Simulation summary

At the rev-vdW-DF2 level, orthorhombic intermetallic LaGa3 (Pmmn) (remark: doubtful: it includes the strain energy of another functional's geometry) shows a heat of formation of -0.55 eV per atom.
According to r2SCAN meta-GGA, PbSnZn2Te4 (C2/m) has a heat of formation of -0.28 eV per atom.
At the RPA@r2SCAN level, tetragonal intermetallic ZrAlGa2 (P4/mmm) shows a heat of formation of -0.49 eV per atom.
According to HSE06 hybrid DFT, AuSnAs (P3m1) has a heat of formation of 0.03 eV per atom.
At the HSE06 hybrid DFT level, tetragonal intermetallic LaGa6Pd (P4/mmm) shows a heat of formation of -0.63 eV per atom.
At the r2SCAN+SOC level, rhombohedral lithium titanium carbide LiTi2C (R3m) shows a heat of formation of -0.44 eV per atom.
At the MACE-MPA-0+D3(BJ) (machine-learned potential) level, rock-salt MgSe shows a heat of formation of -1.33 eV per atom. Experiment gives it a formation enthalpy of -293 kJ/mol (powder, tabulated experimental enthalpy).
At the LAK level, tetragonal zirconium nitride Zr2N (I41/amd) shows a heat of formation of -1.31 eV per atom.
According to SevenNet-0 (machine-learned potential), orthorhombic intermetallic Ta3Al5 (Cmmm) has a heat of formation of -0.32 eV per atom.
According to r2SCAN+SOC, TiTaW2 (Pmmm) has a heat of formation of 0.00 eV per atom.
According to PET-MAD-S 1.6 (machine-learned potential), rhombohedral intermetallic V4Pt (R-3m) has a heat of formation of -0.32 eV per atom.
At the HSE06 hybrid DFT level, monoclinic NaTlSe2S (Cm) shows a heat of formation of -0.46 eV per atom.
According to PBEsol+D3(BJ), CaZn2GaAl (I-4m2) has a heat of formation of -0.33 eV per atom.
According to DFT (PBEsol), AlB2-type HfB2 (P6/mmm) has a heat of formation of -1.08 eV per atom. Experimentally, it has a formation enthalpy of -336.1 kJ/mol (298 K).
At the r2SCAN+rVV10 level, rhombohedral Y3NO3 (R-3m) shows a heat of formation of -3.26 eV per atom.
At the DFT-LDA level, trigonal In5AlN4As2 (P3m1) (remark: doubtful: it includes the strain energy of another functional's geometry) shows a heat of formation of -0.07 eV per atom.
According to DFT (PBEsol), tetragonal intermetallic Sr3MgAg2 (P4/mmm) has a heat of formation of -0.16 eV per atom.
At the DFT-LDA level, monoclinic Li2In2Se3Te (C2) shows a heat of formation of -0.78 eV per atom.
At the r2SCAN meta-GGA level, monoclinic Hg2Mn2S3Te (Pm) shows a heat of formation of -0.47 eV per atom.
At the r2SCAN meta-GGA level, IrAuSn4 (P4/mmm) shows a heat of formation of -0.17 eV per atom.
At the HSE06 hybrid DFT level, tetragonal intermetallic Ni2AuIn (P4/mmm) shows a heat of formation of -0.12 eV per atom.
According to MACE-MPA-0 (machine-learned potential), AlPS4 (I-4) has a heat of formation of -0.56 eV per atom.
According to r2SCAN meta-GGA, trigonal MoSiC2 (P3m1) has a heat of formation of 0.11 eV per atom.
At the DFT-LDA level, tetragonal intermetallic ZrTi2CdIn2 (I4/mmm) (remark: doubtful: it includes the strain energy of another functional's geometry) shows a heat of formation of -0.21 eV per atom.